DFT results

alpha-Al was studied in LAK, where its single-crystal elastic constant C44 equals 51.32 GPa. Experiment gives it a C44 of 28.5 GPa (single crystal, 293 K, ultrasonic).

Within GW (G₀W₀@PBEsol), Zr3TiO8 (P-43m) is found to have a calculated direct gap E_g,dir of 5.343 eV.

Cd2AsCl (P3m1) (+1.2% equibiaxial strain in (0001)) was studied in GGA-PBE, where its cell volume per atom equals 31.1 Å³ per atom.

Within GGA-PBE, M'-type TaLuO4 (+2% equibiaxial strain in (001)) is found to have a calculated electronic band gap of 4.15 eV.

Within PET-MAD-S 1.6 (machine-learned potential), AuCu3-type ScIn3 (Pm-3m) (+2% biaxial strain in the (001) plane) is found to have a cell volume per atom of 23.0 Å³ per atom. Experimentally, unstrained ScIn3 (Pm-3m) has a volume of 22.18 Å³/atom (diffraction).

Within HSE03, Al2CdMgSc2O8 (Pm) (lattice fixed to that of Sc2MgCdGa2O8) is found to have a calculated direct gap E_g,dir of 4.363 eV.

ZrPbLi2Se4 (Pmm2) was studied in PET-OMat-S (machine-learned potential) (remark: without LO-TO splitting), where its highest-frequency Γ mode without LO–TO splitting equals 262 cm-1.

Within GGA-PBEsol, MoWO4 (P2/c) is found to have a mean density of states in a window of roughly ±0.4 eV centred on E_F of 0.355 states/eV per atom.

Within GGA-PBEsol, Sn3HfF10 (Pmmm) is found to have a calculated electronic band gap of 2.14 eV.

Within GGA-PBEsol, HfZrO4 (P-4m2) (on the lattice of HfTiO4) is found to have a static k value of 28.3. Experimentally, Hf0.5Zr0.5O2 (orthorhombic Pca2_1 (ferroelectric), Pca21) has a static permittivity of 32 (film, 10 nm, 300 K, capacitance-electric field measurement).

TiSnEu2O6 (P4/mmm) was studied in GGA-PBEsol, where its cell volume per atom equals 12.5 Å³ per atom.

Within revPBE, C14 Laves phase Fe2Ta is found to have a magnetic moment of 0.90 Bohr magnetons per atom.